DFT results

compound; symmetry; system; functional; remark; result; expt.
Fe2Rh3Pt2Ni; Amm2; -; r²SCAN; -; "density of states within about 0.2 eV of the Fermi level 1.071 states/eV per atom; spin polarisation near the Fermi level -14.16 %; largest spin moment on one atom 3.151 μB"; -
ScB4Sb5; I-4; -; MVS; -; mean electron effective mass 0.82 m_e; -
VFe2Sn3; Cmmm; -; PET-OMat-S (machine-learned potential); -; "shear modulus (Hill average) 56.77 GPa; Young's modulus (Hill average) 136.4 GPa; Poisson's ratio (Hill average) 0.202; longitudinal speed of sound in a polycrystal 4.456 km/s; transverse speed of sound in a polycrystal 2.724 km/s; elastic Debye temperature 337.0 K"; -
NbIrCuAl; P4_2/mmc; -; r²SCAN; -; volume 14.7 Å³/atom; -
KBe2BO3F2; R-3c; -; GGA-PBEsol; -; calculated band gap 6.16 eV; KBe2BO3F2 (R32): optical gap 8.43 eV (UV absorption edge)
Ba3Nb2TiO9; P-3m1; at 20 GPa; r²SCAN; -; "lattice constant a 5.580 Å; lattice constant c 6.838 Å; density 7.112 g/cm³; mean distance to the nearest neighbour 2.129 Å; shortest distance from O to its first shell of neighbours 1.953 Å; longest distance from O to its first shell of neighbours 1.993 Å"; -
Ga2Al2N3P; Cm; +1% uniaxial strain along [001]; PET-OMat-S (machine-learned potential); -; volume 13.4 Å³/atom; -
NaFeP; P4/nmm; at 1.5 GPa; OFR2; -; density of states within about 0.2 eV of the Fermi level 0.397 states/eV per atom; -
Cs6H4ClF; C2/m; -; evGW0@r2SCAN; -; calculated smallest direct gap 5.537 eV; -
Sc5Cu4Al; P4/mmm; +1.5% uniaxial strain along [100]; GGA-PBEsol; -; "density of states within about 0.2 eV of the Fermi level 0.709 states/eV per atom; energy relative to the unstrained cell 0.914 meV/atom; uniaxial stress, positive in tension 1.131 GPa"; -
MgSc3Se; Cmmm; -; BEEF-vdW; -; volume 25.1 Å³/atom; -
SrHfO3; Cmcm; +2% uniaxial strain along [100], other dimensions held; GGA-PBEsol; -; "hole mass (harmonic mean over directions) 2.368 m_e; energy relative to the unstrained cell 2.448 meV/atom; uniaxial stress, positive in tension 2.111 GPa"; -
RbPbAs; P63mc; -; r²SCAN; -; formation energy -0.47 eV/atom; -
Co6Al; R-3; -; PET-OMat-S (machine-learned potential); -; lowest optical phonon at the zone centre (negative if imaginary) -44.05 cm⁻¹; -
MnNi5Al; P4/mmm; -; TM; "not the ground state; doubtful: it includes the strain energy of another functional's geometry"; formation energy -0.02 eV/atom; -
K4RuO4; C2/m; -; r²SCAN; doubtful; hole mass (harmonic mean over directions) 7.885 m_e; -
LaNiAl; C2/m; +1.12% shear strain between [010] and [100]; SevenNet-l3i5 (machine-learned potential); -; "energy relative to the unstrained cell 0.287 meV/atom; shear stress 0.390 GPa"; -
Sr2BaAsPO8; R3m; -; r²SCAN; -; median energy of the optical transitions 11.71 eV; -
CrNbF6; P4/mmm; spins ferromagnetic; mBEEF; -; volume 15.9 Å³/atom; CrNbF6 (I4/mmm): volume 16.22 Å³/atom (293 K, diffraction)
C5FeS5; C2/c; -; rVV10; -; mean electron effective mass 2.92 m_e; -
TiAlB4; P6/mmm; +3% biaxial strain in the (11-20) plane; GGA-PBEsol; -; volume 8.9 Å³/atom; -
MoFe3; P6_3/mmc; -; PBEsol+SOC; -; net magnetic moment 0.26 μB/atom; -
Cu2ZnO4; Fd-3m; -; r²SCAN; -; largest spin moment on one atom 0.952 μB; -
La2Ni4ZnAl3; P-4m2; -; PBEsol+DMFT; -; "largest lasting moment of a d shell in the paramagnet 0.073 μB; largest instantaneous moment of a d shell 0.970 μB; mass enhancement of the quasiparticles 1.138"; -